{"formula": "MgTaMn4", "sg": "F-43m", "xc": "r2SCAN", "largest magnetic moment from the spin density integrated over an atomic sphere [μB]": 2.63, "energy of the most stable non-altermagnetic spin configuration with respect to the most stable altermagnetic one [meV per magnetic atom]": -41}
{"formula": "CaAgIn", "sg": "Pnma", "xc": "r2SCAN", "hyperbolic window width [eV]": 0.00, "interband ε_2 averaged over 800–2500 nm": 36}
{"formula": "Eu3Ta2N6", "sg": "I4/mmm", "xc": "r2SCAN", "net magnetic moment μ [μB/atom]": 1.73}
{"formula": "BiUTiO6", "sg": "P-31c", "xc": "HSE06", "computed energy gap [eV]": 3.00}
{"formula": "MnCu6Au12", "sg": "R-3", "xc": "r2SCAN", "minimum Cu–Au interatomic distance [angstrom]": 2.68, "minimum Mn–Au interatomic distance [angstrom]": 2.85}
{"formula": "Lu2CuB4O10", "sg": "P21/c", "xc": "r2SCAN+U", "width of the fully spin-polarized energy window below the VBM [eV]": 0.08, "CBM offset between the two spin channels [eV]": 3.36}
{"formula": "Sr4BiSbO", "sg": "I4mm", "xc": "r2SCAN+rVV10", "bulk-to-shear modulus ratio": 1.46, "longitudinal speed of sound [km s⁻¹]": 3.85, "S-wave velocity V_S [km s⁻¹]": 2.30, "mean sound speed [km s⁻¹]": 2.55, "θ_D [K]": 242, "κ_min [W/(m·K)]": 0.48}
{"formula": "gadolinium zirconate (Gd2Zr2O7)", "sg": "C2/m", "xc": "r2SCAN", "shear modulus G [GPa]": 25.0, "Young's modulus E [GPa]": 69.4, "Poisson ratio (ν)": 0.39, "mass density [g/cm^3]": 5.48, "bulk modulus [GPa]": 87.9, "universal elastic anisotropy index": 9.5, "measured": "Gd2Zr2O7 (Fd-3m): shear modulus 80 GPa (powder), Poisson's ratio 0.276 (powder), bulk modulus 174 GPa (ultrasonic pulse-echo); Gd2Zr2O7 (phase not stated): Young's modulus 234.3 GPa (298 K)"}
{"formula": "Ti2Mo4Si5", "sg": "Ibam", "xc": "r2SCAN", "nearest-neighbour spacing d(Si–Si) [angstrom]": 2.42, "minimum Mo–Si interatomic distance [angstrom]": 2.43, "nearest-neighbour spacing d(Mo–Mo) [angstrom]": 2.52, "minimum Ti–Si interatomic distance [angstrom]": 2.67}
{"formula": "Ba4SrTa3O12", "sg": "Im-3m", "xc": "r2SCAN", "L* (CIELAB colour)": 36, "CIELAB a*": -2, "CIELAB b*": -8, "C* (CIELAB color)": 8}
{"formula": "Y2UO6", "sg": "Immm", "xc": "r2SCAN", "O 2p orbital occupancy per atom": 4.7, "occupied O 2p band center relative to the valence band maximum [eV]": -2.15}
{"formula": "Zr6FeCo", "sg": "Amm2", "xc": "r2SCAN", "largest magnetic moment from the spin density integrated over an atomic sphere [μB]": 1.71}